DFT results

DFT-PBEsol run on AgAlS2 in P3m1, -0.75% biaxial strain in the (11-20) plane finished: volume per atom = 17.7 Å³/atom [expt.: unstrained AgAlS2 (P3m1): volume 18.14 Å³/atom (diffraction)]
PET-OMat-S (machine-learned potential) run on V6Ge2P in P-62m finished: volume per atom = 13.6 Å³/atom
DFT (r2SCAN) run on Al4P2AsSb in Amm2, (001) plane strained biaxially by -1.5% finished: volume per atom = 22.8 Å³/atom
MS0 run on Rh3Ga in Pm-3m finished: volume per atom = 13.6 Å³/atom
DFT-PBEsol run on SrO2 in Cmcm, +1% biaxial strain in the (001) plane finished: volume per atom = 17.3 Å³/atom [expt.: unstrained SrO2 (I4/mmm): volume 13.76 Å³/atom (diffraction)]
DFT (r2SCAN) run on Mg3Pb2HgS6 in P3m1 finished: volume per atom = 27.0 Å³/atom
HISS run on TaW2MoP4 in P3m1 finished: volume per atom = 14.4 Å³/atom
MACE-MPA-0 (machine-learned potential) run on TaNb2Co6Ga3 in Immm finished: volume per atom = 13.1 Å³/atom
PET-OMat-S (machine-learned potential) run on Pt2CuAs in Fm-3m finished: volume per atom = 15.1 Å³/atom
optB88-vdW run on orthorhombic Sb2Se3 in Pnma finished: volume per atom = 28.2 Å³/atom [expt.: volume 27.09 Å³/atom (diffraction)]
DFT (r2SCAN) run on hafnium disulphide in Pnma finished: volume per atom = 17.9 Å³/atom
PET-OMat-S+D3(BJ) (machine-learned potential) run on magnesium telluride in F-43m finished: volume per atom = 33.1 Å³/atom [expt.: MgTe (P63mc): volume 32.42 Å³/atom (diffraction)]
DFT-PBEsol run on fluorite calcium fluoride finished: volume per atom = 13.3 Å³/atom [expt.: volume 13.59 Å³/atom (298 K, diffraction)]
DFT (r2SCAN) run on Cd2Zn2SeTe3 in Cm finished: volume per atom = 30.1 Å³/atom
hybrid DFT (HSE06) run on BeHg3S4 in I-42m finished: volume per atom = 22.3 Å³/atom
HSE12s run on La4Au2O in I4/mmm finished: volume per atom = 27.2 Å³/atom
rigid-ion Morse (force field) run on SrSc2O4 in Fd-3m finished: volume per atom = 14.4 Å³/atom
DFT (r2SCAN) run on Mg3Zn2CdCl6 in C2/m (remark: doubtful: it relaxed to a cell whose proportions differ from the given one's by over 8%) finished: volume per atom = 26.8 Å³/atom
DFT-PBEsol run on CsBe4P3 in P4/mmm, at 4 GPa finished: volume per atom = 15.5 Å³/atom
PBEsol+D3 run on Zn2SO in Pm finished: volume per atom = 14.8 Å³/atom
hybrid DFT (HSE06) run on Ca3GeO5 in P-43m finished: volume per atom = 14.4 Å³/atom
DFT-PBEsol run on Hf4AlAsN2 in P-6m2 finished: volume per atom = 15.2 Å³/atom
hybrid DFT (HSE06) run on fcc yttrium dihydride finished: volume per atom = 11.7 Å³/atom [expt.: volume 12.02 Å³/atom (diffraction)]
hybrid DFT (HSE06) run on Ta5Ge in Cmmm finished: volume per atom = 17.5 Å³/atom
hybrid DFT (HSE06) run on CdPb3S3Se in Pmmm finished: volume per atom = 25.7 Å³/atom
DFT-PBEsol run on CdAs2 in I4122 finished: volume per atom = 24.6 Å³/atom
hybrid DFT (HSE06) run on In4NAs3 in P3m1 finished: volume per atom = 25.0 Å³/atom
r²SCAN+D3(BJ) run on HfSn3S6Te2 in P3m1 finished: volume per atom = 25.0 Å³/atom
DFT-PBEsol run on Zr3NiO in Cmcm, (001) plane strained biaxially by -1% finished: volume per atom = 15.4 Å³/atom
DFT (r2SCAN) run on NaMgLaAg in F-43m finished: volume per atom = 26.9 Å³/atom
PET-OMAD-S+D3(BJ) (machine-learned potential) run on ordered Mg0.25Cd0.75Te in R3m finished: volume per atom = 32.7 Å³/atom
r²SCAN+SOC run on Ga2SnTe in I-42d finished: volume per atom = 30.0 Å³/atom